With LDA, we obtain for an atomically thin sheet of ordered W0.5Mo0.5S2 (+2.25% biaxial strain in its plane) (remark: without LO-TO splitting) a highest Γ-point phonon frequency of 454 cm-1.
Calculations on PbTi2SiO6 (space group P4/mmm) with GGA-PBE yield a volume per atom of 12.0 A^3/atom.
Calculations on Nd2Cr3Co (space group Cmcm) with GGA-PBE yield a formation energy of 0.31 eV/atom.
Calculations on 2H-AlN with HSE yield a calculated direct band gap of 5.482 eV. In the lab, it shows a band gap of 6.2 eV (adamantine, 300 K).
Calculations on an atomically thin sheet of CdCl2 (+1.6% biaxial strain in its plane) with GGA-PBEsol yield an energy difference ΔE with respect to the unstrained lattice of 1.915 meV per atom and a mean in-plane 2D stress (positive = tensile) of 0.622 N/m.
With HSE06@PBE, we obtain for In4GaAlP6 (space group Cm) (+2.25% shear strain between [001] and [010]) a calculated direct band gap of 1.738 eV.
With PET-OMat-S+D3(BJ) (machine-learned potential), we obtain for Sb2Se2Te (space group R-3m) (+3% biaxial strain in the (0001) plane) a volume per atom of 28.4 A^3/atom. When unstrained Sb2Se2Te (R3m) is measured, the volume is 28.79 Å³/atom (diffraction).
Calculations on FeB-type ZrSi with GGA-PBE yield a near-Fermi-level density of states (DOS, window half-width ≈ 0.4 eV) of 0.301 states/eV per atom.
With HSE06@PBE, we obtain for K2GeAs2 (space group Ibam) (+2% biaxial strain in the (001) plane) a calculated direct band gap of 1.620 eV.
Calculations on Lu2GaAlO6 (space group R3) with GGA-PBEsol yield a mass per unit volume of 8.045 g/cm^3, an avg. NN distance rNN of 1.979 Å, a unit-cell parameter a of 5.234 Å, a cell parameter along the c axis of 14.16 Å and a ⟨dNN⟩ (Lu site, 6-fold coordination) of 2.228 Å.
Calculations on Sc2MnNiO6 (space group P21/c) with PBE+U yield a formation energy of -2.77 eV/atom.
With GGA-PBEsol, we obtain for Ti2V4TaNbSi8 (space group Amm2) (-1.6% uniaxial strain along [100]) a calculated band gap Eg of 0.00 eV.
With r2SCAN+rVV10, we obtain for MnZn2S3 (space group I-4m2) a directionally averaged hole effective mass (harmonic mean) of 0.901 m₀ and a largest local magnetic moment (spin contribution) of 3.993 μB.
Calculations on BaSrFeBiO6 (space group F-43m) with CHGNet 0.3.0 (machine-learned potential) yield a volume per atom of 14.3 A^3/atom.
Calculations on Mo2Co2NiSi4 (space group P3m1) (-3% biaxial strain in the (0001) plane) with LAK yield a near-Fermi-level density of states (DOS, window half-width ≈ 0.2 eV) of 0.368 states/eV per atom.
Calculations on B19 TiPt (space group Pmma) with GGA-PBE yield a near-Fermi-level density of states (DOS, window half-width ≈ 0.2 eV) of 1.026 states/eV per atom, a Fermi-surface average of vF of 3.295 10⁵ m/s, a polarization-averaged intraband plasma energy of 4.855 eV and an orientationally averaged ρλ figure of merit of 8.514 10⁻¹⁶ Ω m².